AlBaGeH (P3m1), +1.6% uniaxial strain parallel to [0001]
functional: PBE0@PBE
calculated smallest direct gap: 2.163 eV

PtZrGe (F-43m), -3% uniaxial strain parallel to [110]
functional: SevenNet-l3i5 (machine-learned potential)
energy relative to the unstrained cell: 5.492 meV/atom
uniaxial stress, positive in tension: -2.802 GPa

B1 BaSe, -3% strain along [111], no Poisson relaxation
functional: rev-vdW-DF2
calculated smallest direct gap: 2.194 eV
observed: unstrained BaSe (NaCl type, Fm-3m): smallest direct gap 3.66 eV (single crystal, 2 K, direct gap at X point)

Pt3Rh (Pm-3m)
functional: DFT (PBEsol)
density: 19.52 g/cm³
mean distance to the nearest neighbour: 2.745 Å
lattice constant a: 3.883 Å
mean distance from Pt to its 12 nearest neighbours: 2.745 Å
mean distance from Rh to its 12 nearest neighbours: 2.745 Å

BAlP2 (P-4m2)
functional: GW (G0W0 from PBEsol)
calculated smallest direct gap: 1.274 eV

ordered Hf0.5Ti0.5Ge (P4/mmm)
functional: DFT (PBE)
density of states within about 0.2 eV of the Fermi level: 0.287 states/eV per atom
mean Fermi velocity: 3.567 10⁵ m/s

ordered In0.5Al0.5P (P3m1), +1.6% (0001) biaxial strain, out-of-plane dimension fixed
functional: PBE+SOC
mean electron effective mass: 0.19 m_e

ordered Mg0.5Cd0.5S (P3m1)
functional: PET-OMAD-S (machine-learned potential)
bulk modulus: 57 GPa

3R-CuInO2
functional: WC
calculated smallest direct gap: 0.710 eV

D022 VAl3 (I4/mmm), at 3 GPa
functional: DFT (r2SCAN)
change in volume: -2.151 %

Al2CuRu (P4/mmm)
functional: WC
remark: doubtful: it includes the strain energy of another functional's geometry
formation energy: -0.50 eV/atom

Au2S (Pn-3m), at a pressure of 2 GPa
functional: rSCAN
volume: 23.9 Å³/atom
observed: Au2S (Pn-3m) at ambient pressure: volume 21.09 Å³/atom (diffraction)